Task: estimate the DFT-PBEsol result for monoclinic N3PW2 [Cm, #8].
Answer: polycrystalline P-wave velocity 6.789 km/s, S-wave velocity of the polycrystalline material 3.812 km/s and θ_D^el 570.0 K

Q: What does PET-MAD-S 1.6 (machine-learned potential) give for monoclinic GaIn4P2Sb3 [Cm, #8]?
A: The polycrystalline P-wave velocity is 3.981 km/s, the S-wave velocity of the polycrystalline material is 2.187 km/s and the θ_D^el is 234.3 K.

Task: estimate the SevenNet-l3i5 (machine-learned potential) result for monoclinic ordered Sn0.625Ge0.125Si0.25 [Cm, #8].
Answer: polycrystalline P-wave velocity 3.805 km/s, S-wave velocity of the polycrystalline material 1.903 km/s and θ_D^el 204.8 K

Task: estimate the DFT-PBEsol result for monoclinic Mg2S3Te3Zn4 [Cm, #8].
Answer: polycrystalline P-wave velocity 4.292 km/s, S-wave velocity of the polycrystalline material 2.179 km/s and θ_D^el 249.5 K

When BaSnO3 (Pm-3m) is measured, the longitudinal speed of sound is 6150 m/s (cubic, single crystal, 298 K, flux-grown), the transverse speed of sound is 3814 m/s, or 3.814 km/s (cubic, ceramic, ultrasonic pulse-echo) and the Debye temperature is 522 K (cubic, ceramic, from elastic constants, about 95% dense, ultrasonic pulse-echo).
Q: What does rigid-ion Morse (force field) give for cubic BaSnO3 [Pm-3m]?
A: The polycrystalline P-wave velocity is 6.207 km/s, the S-wave velocity of the polycrystalline material is 3.581 km/s and the θ_D^el is 490.6 K.

In experiments on Ge (Fd-3m), the longitudinal speed of sound is 5400 m/s (low frequency), the transverse speed of sound is 3.207 km/s (cubic, 0 K) and the Debye temperature is 360 K (diamond, mean value).
Q: What does PET-MAD-S 1.6 (machine-learned potential) give for α-Ge?
A: The polycrystalline P-wave velocity is 4.532 km/s, the S-wave velocity of the polycrystalline material is 2.617 km/s and the θ_D^el is 304.1 K.

Task: estimate the GFN1-xTB (tight binding) result for monoclinic AlGaIn6P8 [Pm, #6].
Answer: polycrystalline P-wave velocity 4.984 km/s, S-wave velocity of the polycrystalline material 2.547 km/s and θ_D^el 289.8 K

Q: What does AM05 give for cubic Ag3Br4Cu [P-43m, #215]?
A: The polycrystalline P-wave velocity is 2.760 km/s, the S-wave velocity of the polycrystalline material is 0.881 km/s and the θ_D^el is 98.19 K.

Measurements on BrNa (Fm-3m) find a longitudinal speed of sound of 3.33 km/s (298 K), a transverse speed of sound of 1.912 km/s (rock salt, 300 K, Hill average of single-crystal elastic constants, ultrasonic pulse) and a Debye temperature of 225 K (from elastic constants at 4.2 K).
Task: estimate the DFT-PBEsol result for rock-salt BrNa.
Answer: polycrystalline P-wave velocity 3.432 km/s, S-wave velocity of the polycrystalline material 1.946 km/s and θ_D^el 217.8 K

Task: estimate the PET-OMat-S (machine-learned potential) result for monoclinic Al3As4GaIn2Sb2 [Cm, #8].
Answer: polycrystalline P-wave velocity 4.480 km/s, S-wave velocity of the polycrystalline material 2.549 km/s and θ_D^el 279.3 K

Task: estimate the DFT-PBE result for rhombohedral Cu3NbSSe3 [R3m, #160].
Answer: polycrystalline P-wave velocity 3.639 km/s, S-wave velocity of the polycrystalline material 2.150 km/s and θ_D^el 250.0 K

Q: What does GFN1-xTB (tight binding) give for InGa4AlN6 [P3]?
A: The polycrystalline P-wave velocity is 5.486 km/s, the S-wave velocity of the polycrystalline material is 2.970 km/s and the θ_D^el is 415.1 K.

Q: What does DFT-PBEsol give for orthorhombic AlAs3GaIn2Sb [Pmm2, #25]?
A: The polycrystalline P-wave velocity is 4.342 km/s, the S-wave velocity of the polycrystalline material is 2.401 km/s and the θ_D^el is 266.1 K.

Task: estimate the PBE+D3 result for cubic AgLiS [F-43m, #216].
Answer: polycrystalline P-wave velocity 4.143 km/s, S-wave velocity of the polycrystalline material 1.898 km/s and θ_D^el 246.8 K

As measured, GaAs (F-43m) has a longitudinal speed of sound of 5.24 km/s, a transverse speed of sound of 3.35 km/s (single crystal, 300 K, piezoelectrically active shear mode) and a Debye temperature of 362 K (273.2 K, calorimetric).
Q: What does DFT-PBEsol give for zinc-blende GaAs [F-43m]?
A: The polycrystalline P-wave velocity is 4.933 km/s, the S-wave velocity of the polycrystalline material is 2.832 km/s and the θ_D^el is 329.2 K.

As measured, CdSe (P63mc) has a longitudinal speed of sound of 3.86 km/s (300 K) and a Debye temperature of 180 K. As measured, CdSe (hexagonal, class 6mm, P63mc) has a transverse speed of sound of 1540 m/s, or 1.54 km/s (piezoelectrically stiffened shear mode v4D).
Q: What does DFT-PBEsol give for zinc-blende CdSe [F-43m]?
A: The polycrystalline P-wave velocity is 3.612 km/s, the S-wave velocity of the polycrystalline material is 1.666 km/s and the θ_D^el is 183.5 K.

Task: estimate the DFT-PBEsol result for cubic antiperovskite Ca3GeO (remark: doubtful).
Answer: polycrystalline P-wave velocity 6.248 km/s, S-wave velocity of the polycrystalline material 3.908 km/s and θ_D^el 468.6 K

Experimentally, ZnS (F-43m) has a longitudinal speed of sound of 5.38 km/s (sphalerite, isotropic polycrystalline average), a transverse speed of sound of 2.56 km/s (sphalerite, mean value for mineral) and a Debye temperature of 315 K (zincblende).
Q: What does Stillinger-Weber (force field) give for zinc-blende ZnS [F-43m]?
A: The polycrystalline P-wave velocity is 5.135 km/s, the S-wave velocity of the polycrystalline material is 2.308 km/s and the θ_D^el is 286.8 K.

In the lab, CdS (P63mc) shows a longitudinal speed of sound of 4.5 km/s (single crystal, 300 K, piezoelectrically active mode) and a transverse speed of sound of 1.79 km/s. In the lab, CdS (wurtzite, P63mc) shows a Debye temperature of 215 K (calorimetric, low-temperature limit).
Q: What does MACE-MPA-0 (machine-learned potential) give for rock-salt CdS [Fm-3m]?
A: The polycrystalline P-wave velocity is 4.414 km/s, the S-wave velocity of the polycrystalline material is 2.309 km/s and the θ_D^el is 279.3 K.

Task: estimate the DFT-PBEsol result for cubic ordered CuBr0.25Cl0.75 [P-43m, #215].
Answer: polycrystalline P-wave velocity 3.997 km/s, S-wave velocity of the polycrystalline material 1.536 km/s and θ_D^el 193.2 K

Task: estimate the DFT-PBEsol result for cubic Al4N3P [P-43m, #215].
Answer: polycrystalline P-wave velocity 9.430 km/s, S-wave velocity of the polycrystalline material 5.245 km/s and θ_D^el 747.0 K

Task: estimate the DFT-PBEsol result for orthorhombic La3ThZn2 [Fmm2, #42].
Answer: polycrystalline P-wave velocity 3.092 km/s, S-wave velocity of the polycrystalline material 1.568 km/s and θ_D^el 175.4 K

Task: estimate the DFT-PBEsol result for cubic ordered CuI0.25Cl0.75 [P-43m, #215].
Answer: polycrystalline P-wave velocity 3.859 km/s, S-wave velocity of the polycrystalline material 1.595 km/s and θ_D^el 196.8 K

Q: What does PET-OMAD-S (machine-learned potential) give for monoclinic AlGa2In3Sb6 [C2, #5]?
A: The polycrystalline P-wave velocity is 3.692 km/s, the S-wave velocity of the polycrystalline material is 2.057 km/s and the θ_D^el is 215.7 K.

In experiments on GaP (F-43m), the longitudinal speed of sound is 6.3 km/s, the transverse speed of sound is 3.75 km/s and the Debye temperature is 446 K (300 K).
Q: What does DFT-PBE give for zinc-blende GaP [F-43m]?
A: The polycrystalline P-wave velocity is 6.053 km/s, the S-wave velocity of the polycrystalline material is 3.599 km/s and the θ_D^el is 431.1 K.

Q: What does PET-MAD-S 1.6 (machine-learned potential) give for In2Ga3BAl2P8 [Pm]?
A: The polycrystalline P-wave velocity is 6.164 km/s, the S-wave velocity of the polycrystalline material is 3.551 km/s and the θ_D^el is 430.0 K.

Task: estimate the PET-OMAD-S (machine-learned potential) result for tetragonal AlGa2InSb4 [P-42m, #111].
Answer: polycrystalline P-wave velocity 3.952 km/s, S-wave velocity of the polycrystalline material 2.204 km/s and θ_D^el 234.8 K

Task: estimate the DFT (r2SCAN) result for rock-salt NY.
Answer: polycrystalline P-wave velocity 7.658 km/s, S-wave velocity of the polycrystalline material 4.698 km/s and θ_D^el 630.5 K

Q: What does MACE-MPA-0 (machine-learned potential) give for monoclinic AsGa2In4P3Sb2 [Cm, #8]?
A: The polycrystalline P-wave velocity is 4.171 km/s, the S-wave velocity of the polycrystalline material is 2.207 km/s and the θ_D^el is 242.2 K.

Experiment gives HgTe (F-43m) a longitudinal speed of sound of 2.76 km/s (298 K) and a Debye temperature of 142 K (sphalerite, 0 K).
Q: What does DFT (LDA) give for cubic HgTe [F-43m, #216]?
A: The polycrystalline P-wave velocity is 2.865 km/s, the S-wave velocity of the polycrystalline material is 1.346 km/s and the θ_D^el is 139.3 K.

Q: What does PET-OMat-S (machine-learned potential) give for monoclinic AlAs3GaIn [Cc, #9]?
A: The polycrystalline P-wave velocity is 4.624 km/s, the S-wave velocity of the polycrystalline material is 2.625 km/s and the θ_D^el is 295.3 K.

Q: What does DFT-PBEsol give for trigonal CoCu [P-3m1, #164]?
A: The polycrystalline P-wave velocity is 5.661 km/s, the S-wave velocity of the polycrystalline material is 2.915 km/s and the θ_D^el is 438.8 K.